NbReSi (Ima2), (231) surface by r2SCAN meta-GGA -> E_surf 2.26 J m-2
tetragonal Rh-Nb-Al compound Rh₂NbAl (P4/mmm, #123) by r2SCAN meta-GGA -> ρ 9.37 g/cc, E_hull (compound itself excluded from the hull) -6 meV atom⁻¹, cohesion energy 6.06 eV atom⁻¹, density of states at the Fermi level 0.51 per eV per atom
tetragonal Ga₂GeSe (I4̄2d, #122), pH: 7 by a Pourbaix diagram (r2SCAN, with tabulated energies of ions and oxides) -> Pourbaix decomposition energy at pH 7 and 1.23 V 4.41 eV atom⁻¹, fraction of atoms, not counting oxygen and hydrogen, that pass into solution or the gas phase at pH 7 and a potential of 1.23 V 50 %, volume of oxygen-bearing solid decomposition products relative to the original volume at 1.23 V and pH 7 0.6
cubic iron cobalt silicide (Fe₆₄CoSi₆₃) (Pm3̄m, #221) by r2SCAN meta-GGA (remark: the magnetic order is undecided) -> largest site-resolved magnetic moment 1.73 μ_B, magnetization 0.02 T, Fermi-level spin polarization magnitude 13 %
RuO4 (C2/c) by r2SCAN+rVV10 -> modulus of rigidity (G) 12 GPa, Young's modulus 28 GPa
rhombohedral V-Zn compound VZn₆ (R3̄, #148), (31̄2̄1) surface by r2SCAN+rVV10 -> vacuum work function 4.43 eV
HfVAs (Pnma), (210) surface by RPBE (remark: on (210), next to V) -> RPBE energy barrier for dissociative chemisorption of CH₄(g) 0.811 eV, transition-state energy E_TS for dissociative adsorption of CH₄ with the RPBE functional 0.81 eV
tetragonal indium aluminum antimonide (In₂AlSb₃) (I4̄m2, #119) by HSE06 with spin-orbit coupling where it matters, averaged at 300 K, over all directions -> direction-averaged hole mass from HSE06 0.28 m₀
hexagonal palladium bismuth telluride (Pd₂BiTe) (P6̄m2, #187), (112̄0) surface by r2SCAN+rVV10 -> E_surf 0.87 J m-2
LiAuS (Fddd) by r2SCAN meta-GGA -> ρ 6.85 g/cc, E_hull (compound itself excluded from the hull) -6 meV atom⁻¹, cohesion energy 3.48 eV atom⁻¹
SbTe2 (P-3m1), (10-10) surface by r2SCAN+rVV10 -> E_surf 0.26 J m-2
Ba5(PO4)3Cl (P63/m), (10-12) surface by r2SCAN meta-GGA -> VBM depth below vacuum 4.69 eV